How well do first-principles methods describe Tm2V2O7 pyrochlore?

Lattice constant a. Experiment gives 9.973 Å (neutron diffraction). Calculations give 10.03 Å with PBE+U.